Compound	Space group	Case	experiment	Theory	Remark	Result
MgBe₃O₄	P3m1	-	-	HSE06@PBE	-	theoretical lowest direct bandgap 6.445 eV
chalcopyrite AGSe	-	-	band gap = 1.83 eV	PBE0@PBE	-	theoretical lowest direct bandgap 1.961 eV
LaSi2TaO8	I-4m2	-	-	DFT (PBEsol)	-	K_0 189 GPa
PdNi₂	I4/mmm	substitutional Au on the Ni site (Au_Ni), 1/18 substitution	-	SevenNet-l3i5 (machine-learned potential)	-	substitution energy E_sub 0.21 eV
TaNiB2	Pnma	(001) surface, 12.2 Å film	-	DFT (PBEsol)	-	γ_surf 3.35 J m-2
Bi₂InSbTe₄Se₂	Cm	-	-	PBE+D3(BJ)	-	formation energy -0.25 eV atom⁻¹
W3MoSi8	P2/m	neutral C interstitial, 24-atom cell, from the pure elements	-	r2SCAN meta-GGA	-	formation energy 4.73 eV
HfZrSi2O8	I-4m2	Ga substituting for Si (site 2 of 2), 1 in 8	-	r2SCAN meta-GGA	-	theoretical largest energy gap near the Fermi level 5.218 eV; theoretical electronic gap between occupied and empty levels 0.000 eV
tin(IV) sulfide	-	2D sheet	-	DFT (PBE)	-	ionization energy 6.70 eV
RuNiAl₂	P4/mmm	(110) facet, 6.3 Å slab	-	DFT (PBE)	-	density of states within about 0.2 eV of the Fermi energy 0.505 states/eV per atom
rutile-type silicon dioxide	-	-	formation enthalpy = -3.0207 eV/atom (stishovite, 298 K)	DFT (PBE)	doubtful: it includes the strain energy of another functional's geometry	formation energy -2.51 eV atom⁻¹
In₂AlGaAs₃Sb	Pm	-	-	MACE-MPA-0 (machine-learned potential)	-	K_0 53 GPa
CeCuSb₂	P4/nmm	(100) facet, 4.3 Å slab	-	DFT (PBEsol)	-	γ_surf 0.94 J m-2
tetragonal strontium hafnate	I4/mcm	-	SrHfO3 (monoclinic): formation enthalpy = -1827 kJ/mol, or -3.787 eV/atom	DFT (PBE)	doubtful: it includes the strain energy of another functional's geometry	formation energy -3.44 eV atom⁻¹
potassium triselenide	Cmc2₁	-	-	DFT (PBEsol)	-	maximum zone-centre phonon frequency ω_max of the modelled cell 234.7 1/cm
Nb₂W₂MoS₁₀	-	2D sheet	-	DFT (PBEsol)	-	vacuum work function 5.86 eV
Sb₂SeTe₂	R3m	2D sheet, 2-layer	-	PBE+D3(BJ)	doubtful	electron affinity χ 4.41 eV
HfTi₂	P6̄m2	(112̄0) facet, 9.3 Å slab	-	PW91	-	theoretical band-gap energy 0.00 eV
MgPbO₂	P4mm	-	-	r²SCAN+rVV10	-	volume 17.5 A^3/atom
CaCdZn₄Ge₂	R3̄m	neutral Zn on the Ge site (Zn_Ge), calculated in a cell of 32 atoms	-	DFT (PBE)	-	mean outward displacement of first-shell atoms from the defect site 0.120 Å; largest displacement of a host atom 0.405 Å
Sn₂GeSi	R3m	(112̄0) facet, 6.4-Å-thick slab passivated with hydrogen	-	AM05	-	ionization energy 4.57 eV
α-PbO2-type SnO2	Pbcn	-	a = 4.714, b = 5.727, c = 5.214 Å (powder, X-ray diffraction, on the paper's own axes); SnO2 (tetragonal, P42/mnm): density = 7 g/cm³	DFT (PBE)	-	lattice constant a 4.778 Å; b 5.811 Å; c-axis lattice parameter 5.293 Å; ρ 6.812 g/cm^3; nearest-neighbor distance averaged over all atoms 2.059 Å; minimum nearest-neighbour distance 2.059 Å
ScGe₂SbSe₅	-	2D sheet	-	DFT (PBEsol)	doubtful	ionization energy 4.85 eV
B2 CoFe	-	(110) facet, 8.0 Å slab	-	DFT (PBE)	-	vacuum work function 4.87 eV